Q: What does GGA-PBEsol give for hafnium iron platinum antimonide (Hf₂FePtSb₂) (space group I4̄2d)?
A: The atomic volume is 19.5 Å^3/atom.

Task: estimate the optB88-vdW result for palladium silver antimonide (Pd₃Ag₂Sb) (space group Cmmm).
Answer: atomic volume 17.4 Å^3/atom

Experimentally, CsPbBr3 (Pnma) has a volume of 39.83 Å³/atom (diffraction).
Q: What does r2SCAN-L give for cesium lead tribromide (CsPbBr₃) (space group I4/mcm)?
A: The atomic volume is 40.3 Å^3/atom.

Q: What does PET-OMat-S+D3(BJ) (machine-learned potential) give for Ge₂H₆O₂S (space group Cmcm) (uniaxial strain ε = -0.75% along [010])?
A: The atomic volume is 13.7 Å^3/atom.

Task: estimate the PET-OMAD-S (machine-learned potential) result for hafnium zirconium nitride (HfZrN₂) (space group C2/m) ((001)-plane biaxial strain: -0.5%).
Answer: atomic volume 11.5 Å^3/atom

Task: estimate the MACE-MPA-0 (machine-learned potential) result for HfCd₄SiO₈ (space group P2/m).
Answer: atomic volume 12.5 Å^3/atom

In the lab, unstrained Pt3Ag (Pm-3m) shows a volume of 14.83 Å³/atom (diffraction).
Task: estimate the r²SCAN result for L12 Pt3Ag (space group Pm-3m) (+1.5% uniaxial strain along [111]).
Answer: atomic volume 15.8 Å^3/atom

Q: What does r2SCAN+rVV10 give for hafnium iron silicide (HfFeSi) (space group P4/nmm)?
A: The atomic volume is 14.8 Å^3/atom.

Q: What does r²SCAN give for MnNi6Zn (space group P-6m2) (-3.6% uniaxial strain along [1-100])?
A: The atomic volume is 11.0 Å^3/atom.

Task: estimate the BLYP result for intermetallic Rh₄CuAl₅ (space group P4/mmm) ((001)-plane biaxial strain: -2.4%).
Answer: atomic volume 13.7 Å^3/atom

When Ag3PS4 (Pmn21) is measured, the volume is 21.32 Å³/atom (diffraction).
Q: What does PET-MAD-S 1.6 (machine-learned potential) give for Ag3PS4 (space group I-42m)?
A: The atomic volume is 21.8 Å^3/atom.

Task: estimate the PET-OMAD-S (machine-learned potential) result for indium gallium aluminum nitride (InGa₃Al₂N₆) (space group C222).
Answer: atomic volume 11.7 Å^3/atom

Q: What does r2SCAN+SOC give for intermetallic MgZrPd₂ (space group P6₃/mmc)?
A: The atomic volume is 17.9 Å^3/atom.

Q: What does HSE give for Li3CuF6 (space group R3)?
A: The atomic volume is 9.7 Å^3/atom.

Experiment gives unstrained C4HN5 (P21/c) a volume of 12.52 Å³/atom (110 K, diffraction).
Task: estimate the rVV10 result for C₄HN₅ (space group P2₁/c) ((010)-plane biaxial strain: +0.8%).
Answer: atomic volume 12.3 Å^3/atom

Q: What does r²SCAN give for silver barium iron nitride (AgBa₂Fe₂N₃) (space group Cc)?
A: The atomic volume is 17.9 Å^3/atom.

Task: estimate the optB88-vdW result for In₂LiAsS₂ (space group I4̄m2).
Answer: atomic volume 25.5 Å^3/atom

Task: estimate the r²SCAN result for V₂Ti₂Si₂C (space group Cm) (at 9 gigapascals).
Answer: atomic volume 12.6 Å^3/atom

Q: What does HSE12s give for magnesium cobalt boride (MgCo₂B₂) (space group I4/mmm)?
A: The atomic volume is 9.5 Å^3/atom.

Task: estimate the PET-MAD-S 1.6 (machine-learned potential) result for Ga5AlAs2Sb4 (space group C2).
Answer: atomic volume 26.8 Å^3/atom

Task: estimate the r²SCAN result for Sc3AlO (space group Pm-3m) (-1.5% biaxial strain in the (111) plane).
Answer: atomic volume 16.5 Å^3/atom

Q: What does GGA-PBEsol give for intermetallic Zr₃In₂Ga (space group P4/mmm)?
A: The atomic volume is 20.2 Å^3/atom.

Q: What does PET-MAD-S 1.6 (machine-learned potential) give for AuGe4 (space group Ccce) (+1.2% biaxial strain in the (010) plane)?
A: The atomic volume is 19.3 Å^3/atom.

Q: What does GGA-PBEsol give for intermetallic TiCo₆Al₆ (space group Immm) ((001)-plane biaxial strain: -2%)?
A: The atomic volume is 12.2 Å^3/atom.

Q: What does HSE give for intermetallic PdNi₃Au₃In₅ (space group P3m1)?
A: The atomic volume is 19.1 Å^3/atom.

Q: What does r²SCAN give for copper gallium antimonide (Cu₆GaSb) (space group Pmm2)?
A: The atomic volume is 13.3 Å^3/atom.

Q: What does GGA-PBEsol give for Cd₃STe₂ (space group P1)?
A: The atomic volume is 27.2 Å^3/atom.

Task: estimate the PET-OMat-S (machine-learned potential) result for intermetallic Ni₂PdAuSn₂ (space group P4/nmm).
Answer: atomic volume 17.2 Å^3/atom

Q: What does GGA-PBEsol give for rhodium iron nickel oxide (RhFeNi₂O₆) (space group R3) (R3 atomic arrangement with 100% mixed pairs) (remark: doubtful)?
A: The atomic volume is 9.2 Å^3/atom.

Q: What does optPBE-vdW give for magnesium cadmium zinc oxide (Mg₂CdZnO₄) (space group P3m1)?
A: The atomic volume is 13.4 Å^3/atom.

Task: estimate the GGA-PBEsol result for Hf2Pt2Co2ZnGa (space group P-4m2) (at 4.5 GPa).
Answer: atomic volume 14.5 Å^3/atom

Q: What does DFT-LDA give for rubidium sodium gold bromide (RbNaAuBr₄) (space group Pmmm)?
A: The atomic volume is 29.5 Å^3/atom.